Within EAM (force field), Co2Fe3Ni5 in No. 10 is found to have an average volume per atom of 11.2 A^3/atom.
AuBr4Tl in No. 12 was studied in r²SCAN+rVV10, where its average volume per atom equals 32.4 A^3/atom.
Al2CaGePd in No. 42 was studied in r2SCAN meta-GGA, where its average volume per atom equals 19.0 A^3/atom.
Ge2Nb2Ti in No. 127 was studied in r2SCAN meta-GGA, where its average volume per atom equals 16.4 A^3/atom.
Within MEAM (force field), L12 Cu3Pd in No. 221 is found to have an average volume per atom of 12.0 A^3/atom. In the lab, it shows a volume of 12.56 Å³/atom (diffraction).
Within r2SCAN meta-GGA, Ir5NbV2 in No. 38 is found to have an average volume per atom of 14.3 A^3/atom.
Ta4V4GaGe3 in P2/m was studied in DFT (PBEsol), where its average volume per atom equals 14.8 A^3/atom.
C6IrN2P4RhSr6 in No. 6 was studied in r²SCAN+rVV10, where its average volume per atom equals 21.2 A^3/atom.